Simulation summary

r2SCAN+rVV10 predicts that SrPtSb₂ (#63) has a volume of 27 Å³/atom.
DFT (r2SCAN) predicts that Ir₂CuZn (#12) has a volume of 13 Å³/atom.
r2SCAN+rVV10 predicts that Tm₂(C₂O₄)₃·6H₂O (#2) has a volume of 9 Å³/atom. As measured, it has a volume of 10.06 Å³/atom (295 K, diffraction).
r2SCAN+rVV10 gives Sc4HfSb5 (Immm) a volume of 25 Å³/atom.
DFT (r2SCAN) predicts that AgTa(PO4)2 (C2/m) has a volume of 15 Å³/atom.
r2SCAN+rVV10 predicts that K₂NaNpBr₈ (#10) has a volume of 36 Å³/atom.
r2SCAN+rVV10 predicts that GeAsTe₃ (#162) has a volume of 30 Å³/atom.
DFT (r2SCAN) gives D03 YMg₃ a volume of 24 Å³/atom.
DFT (r2SCAN) predicts that LiCuNp2O2Te2 (P-4m2) has a volume of 20 Å³/atom.
r2SCAN+rVV10 gives Cs3KOBr2 (Immm) a volume of 38 Å³/atom.
r2SCAN+rVV10 predicts that C₁₄H₂₈Cu₂O₂₀ (#2) has a volume of 8 Å³/atom.
DFT (r2SCAN) predicts that TaRu₅ (#189) has a volume of 14 Å³/atom.
r2SCAN+U+rVV10 gives KIn₂CrCl₆ (#14) a volume of 27 Å³/atom.
DFT (r2SCAN) gives LaMgCoGa2 (P4/mmm) a volume of 20 Å³/atom.
DFT (r2SCAN) gives CuInHfS₄ (#74) a volume of 21 Å³/atom.
DFT (r2SCAN) gives Sc₄ZnAl₃ (#166) a volume of 19 Å³/atom.